formula, symmetry, case, theory, remark, result, experiment
trigonal Se, P3221, -, PBE+D3(BJ), -, G_VRH 18.96 GPa; Young's modulus E in the Hill approximation 46.26 GPa; energy relative to the P3121 phase 0.00 meV/atom, "shear modulus = 6.46 GPa (gray), Young's modulus = 23.4 GPa (hexagonal, isotropic average from single-crystal elastic constants, ultrasonics)"
GdGa2AlO6, #8, -, DFT-PBEsol, -, density 5.871 g/cm³; mean NN distance 1.872 Å; a-axis lattice constant 12.63 Å; b-axis length 3.194 Å; lattice parameter c 6.018 Å; lattice angle β of the conventional cell 102.0 degrees, -
SnCdO2, #11, -, PBE+D3(BJ), -, formation energy -1.14 eV atom⁻¹, -
KHF2, #140, +2.4% biaxial strain in the (110) plane, DFT-PBE, -, "E_strain 2.908 meV/atom; average in-plane normal stress (+ tensile, − compressive) 1.321 GPa", -
LuNbO4, #65, at 1.5 GPa, PET-MAD-S 1.6 (machine-learned potential), -, volume 12.7 A^3/atom, -
In4Ga4SSe7, #156, -1.5% biaxial strain in the (0001) plane, r²SCAN+D3(BJ), -, lattice strain perpendicular to the (0001) planes 0.902 %, -
pyrochroite MnH2O2, #164, -, rev-vdW-DF2, not the ground state, volume 8.8 A^3/atom, "volume = 8.20 Å³/atom (300 K, diffraction)"
NbSi4C3Ge2, #156, -, DFT (LDA), -, D(E) averaged from about 0.2 eV below to about 0.2 eV above E_F 0.320 states/eV per atom, -
K2PdF6, #225, -, DFT-PBEsol, -, low-frequency dielectric constant 6.6, -
Cs4GaVP4, #23, -, DFT-PBEsol, doubtful: the gap is so narrow that the bands may be crossed or inverted, calculated energy band gap 0.12 eV, -
ordered AlAs0.875Sb0.125, #6, "+2% biaxial strain in the (001) plane, other dimensions held", HSE06@PBE, -, calculated E_g^dir 1.784 eV, -
Sr2SeSO2, Cc, +2% biaxial strain in the (001) plane, PBE+D4, -, "E_strain 5.064 meV/atom; average in-plane normal stress (+ tensile, − compressive) 1.812 GPa", -
Pb2ZrTiO6, #123, -, DFT (LDA), doubtful, electron effective mass m* 0.27 m₀, -
Cd2SnGeO6, R3, -, DFT-PBE, -, formation energy -1.36 eV atom⁻¹, -
Rb3GaO3, #12, -, DFT-PBE, -, volume 21.1 A^3/atom, -
Mg4SnSiO8, #156, -, revPBE, -, calculated energy band gap 2.69 eV, -
AgInB4C4, #10, -, PET-MAD-S 1.6 (machine-learned potential), without LO-TO splitting, top zone-centre optical mode 1136 1/cm, -
NdFeAuSi3, P-6m2, -, DFT-PBE, -, density 8.071 g/cm³; mean NN distance 2.580 Å; a-axis lattice constant 5.363 Å; lattice parameter c 3.976 Å; average of the 6 shortest interatomic distances from the Fe site 2.446 Å, -
Na2Al2SiPb, P4mm, -, revPBE, doubtful, D(E) averaged from about 0.2 eV below to about 0.2 eV above E_F 0.189 states/eV per atom, -
perovskite MgGeO3, Pnma, +1% biaxial strain in the (001) plane, DFT (LDA), -, electron effective mass m* 0.37 m₀, -
body-centered cubic V, -, -, MACE-MPA-0 (machine-learned potential), -, volume 13.2 A^3/atom, volume = 13.88 Å³/atom (diffraction)
Cu2AlGaO4, #164, -1% biaxial strain in the (0001) plane, MACE-MPA-0 (machine-learned potential), -, "E_strain 1.818 meV/atom; average in-plane normal stress (+ tensile, − compressive) -2.813 GPa", -
As2O2BrI, #99, -, PBE+D3, -, formation energy -0.74 eV atom⁻¹, -
CdFeSe2, #8, -, SevenNet-0 (machine-learned potential), doubtful, formation energy -0.28 eV atom⁻¹, -